Computed values

At the rVV10 level, VS2 (R-3m) (on the lattice of TaS2) shows an electronic density of states near the Fermi level (within about 0.2 eV) of 0.460 states/eV per atom, a mean Fermi velocity ⟨v_F⟩ of 1.225 10⁵ m/s, a spin polarisation near the Fermi level of 79.47 % and a max. atomic spin moment m_s of 1.049 μ_B.

According to DFT (r2SCAN), Cu₄BaAs₂ (Cmmm) (at 15 GPa) has a cell length b of 14.16 Å, a cell length c of 3.965 Å, a ρ of 8.112 g/cm^3, an avg. NN distance r_NN of 2.460 Å, a minimum first-shell distance around Cu of 2.335 Å and a volume change of -14.23 %.

According to HLE17, PdCs₂O₂ (Cmc2₁) has a calculated smallest direct gap of 1.106 eV.

At the DFT (PBEsol) level, AcK₂SbTe₄ (P2/m) (remark: doubtful) shows an effective mass of electrons of 0.22 m_e.

According to SCAN+rVV10, Bi₃GaSeTe₅ (Pm) (remark: doubtful: the gap is so narrow that the bands may be crossed or inverted) has a calculated smallest direct gap of 0.613 eV.

According to PET-OMat-S (machine-learned potential), NbTaSi₂C₄ (P3m1) has an average volume per atom of 12.4 Å^3/atom.

At the DFT (PBEsol) level, LuZn2In (Fm-3m) shows an elastic stiffness c44 of 29.09 GPa, a directionally averaged resistivity–mean free path product of 23.41 10⁻¹⁶ Ω m², a Voigt-Reuss-Hill Poisson ratio ν_VRH of 0.352, a speed of sound (longitudinal, polycrystalline) of 3.359 km s⁻¹, a v_t (polycrystal) of 1.605 km s⁻¹ and an elastic Debye temperature θ_D of 202.5 K.

Measurements on unstrained NbIr (P4/mmm) find a volume of 15.67 Å³/atom (diffraction). According to DFT-LDA, NbIr (P4/mmm) (-1.5% uniaxial strain along [100]) has an average volume per atom of 15.2 Å^3/atom.

According to DFT (r2SCAN), ZrSnI₄Cl₂ (P1̄) has a harmonic mean of the directional hole effective masses of 0.693 m_e, a G_VRH of 8.18 GPa, a Hill-averaged Young's modulus of 20.47 GPa, an ω_max(Γ) of the simulation cell of 266.2 cm⁻¹, an excess enthalpy over a mechanical mixture of R3̄ SnZrCl₆ and R3̄ SnZrI₆ of 20.01 meV per atom and a Voigt-Reuss-Hill Poisson ratio ν_VRH of 0.251.

At the PET-MAD-S 1.6 (machine-learned potential) level, Zn₃YCa₂ (P4/mmm) shows an E_f of -0.30 eV/atom.

According to DFT (r2SCAN), Ga₂NiY (R3̄m) has an electrical resistivity at 300 K of 24.7 uOhm cm.

At the PET-OMat-S (machine-learned potential) level, Mo₂VTiO₆ (R3) (+2.4% biaxial strain in the (0001) plane) shows an average volume per atom of 12.0 Å^3/atom.